Calculated properties

NdPt in Cmcm by PBE -> ρ$_{calc}$ 11.51 g/cm3, energy relative to competing phases 7 meV per atom, DOS at the Fermi level 0.65 per eV per atom
Li$_{2}$B$_{4}$O$_{7}$ in No. 31 by r2SCAN -> V/N 8.0 Å^3/atom; vs lab value: Li2B4O7 (I41cd): volume = 8.89 Å³/atom (diffraction)